Simulation summary

## CdMnCl4 [C2/m], 2D sheet, 2 layers
rev-vdW-DF2 results
net spin moment: 0.83 μB per atom

## Hf2Au [I4/mmm], (110) slab, 4.5 Å film
PBEsol results
D(E) averaged from about 0.2 eV below to about 0.2 eV above EF: 1.587 states/eV per atom

## Cs3RbH4 [Pm-3m]
PW91 results
remark: doubtful: it includes the strain energy of another functional's geometry
E_mix (ref. RbH and CsH, both Fm-3m): 7.474 meV/atom

## TiVSiGe [Cm]
PBEsol results
D(E) averaged from about 0.4 eV below to about 0.4 eV above EF: 0.676 states/eV per atom
E_mix (ref. TiVGe2 and TiVSi2, both Pmm2): 11.46 meV/atom

## CoNiB [Fmmm], (110) surface, 3.6 Å film
PBEsol results
work function Φ: 4.74 eV

## Pb3SnO4 [Pm]
r²SCAN results
computed electronic band gap: 1.95 eV

## rhombohedral AlF3, neutral aluminum vacancy, 32-atom cell
PBEsol+D3(BJ) results
total magnetization of the cell: 3 μB
largest single-site spin moment (m_max): 0.421 μB

## NbMo, (100)-oriented film, about 8 Å thick, with Re for the outermost Mo
PBE results
mean NN distance: 2.664 Å
thickness t measured between outermost atomic centres: 6.343 Å
distance from a substituted site to the nearest host atom in the film: 2.591 Å

## Ti4C3 [R-3m], mercury on the titanium site (site 2 of 2), 1 in 16
optB88-vdW results
remark: doubtful: it includes the strain energy of another functional's geometry
energy of substitution: 3.19 eV

## LiCaMg2 [P4/mmm], neutral lithium on the magnesium site, 32-atom cell
PBE results
D(E) averaged from about 0.4 eV below to about 0.4 eV above EF: 0.620 states/eV per atom

## InGa2Al3P6 [Pm], Zn substituting for Ga (site 2 of 2), 1 in 4
PBE+D3(BJ) results
computed largest energy gap near the Fermi level: 1.423 eV
computed E_LUMO − E_HOMO: 0.000 eV

## Ga3AsBi2 [Imm2], (010) slab, 19.4 Å film
PBEsol results
mean NN distance: 2.561 Å
slab thickness between the outermost nuclei: 17.78 Å
separation of the closest pair of atoms: 2.449 Å

## WMo3Si8 [C2/m], neutral silicon vacancy (site 4 of 4), 36-atom cell, from the pure elements
PET-OMat-S (machine-learned potential) results
E_f: 2.11 eV

## SiS2-type BeCl2
PBE+D3(BJ) results
unit-cell parameter a: 5.202 Å
b-axis length: 9.826 Å
length of lattice vector c: 5.188 Å
density ρ: 2.002 g/cm³
mean NN distance: 2.026 Å
average distance from Cl to its 2 nearest neighbors: 2.026 Å
expt.: a = 5.285, b = 9.807, c = 5.227 Å (diffraction, on the paper's own axes), density 1.899 g/cm³ (orthorhombic, 298 K)

## HfZrS3Te [P3m1], tantalum on the hafnium site, 1 in 4
PBE+D3(BJ) results
remark: doubtful
D(E) averaged from about 0.4 eV below to about 0.4 eV above EF: 0.319 states/eV per atom

## Sb2S3 [R-3m]
rev-vdW-DF2 results
volume: 24.3 Å^3/atom
expt.: Sb2S3 (Pnma): volume 24.16 Å³/atom (diffraction)